{"compound": "zinc-blende BP", "space_group": "F4̄3m", "system": "under uniaxial strain of -1% in the [111] direction", "method": "DFT-HSE06", "theoretical Eg [eV]": 2.05, "lab value": "unstrained BP (adamantine, F-43m): band gap 2.0 eV (300 K)"}
{"compound": "GaAlO₃", "space_group": "R3m", "system": "under biaxial strain of +0.5% in the (0001) plane", "method": "HSE06@PBE", "theoretical Eg [eV]": 3.61, "lab value": "GaAlO3 (alloy, R-3c): band gap 6.45 eV (film, XPS energy-loss onset)"}
{"compound": "KO₃Br", "space_group": "R3m", "system": "under biaxial strain of +2.4% in the (0001) plane", "method": "HSE06@PBE", "theoretical Eg [eV]": 5.14}
{"compound": "YNiBC", "space_group": "P4/nmm", "method": "DFT-r2SCAN", "theoretical Eg [eV]": 0.00, "lab value": "band gap 0 eV (a metal, no gap)"}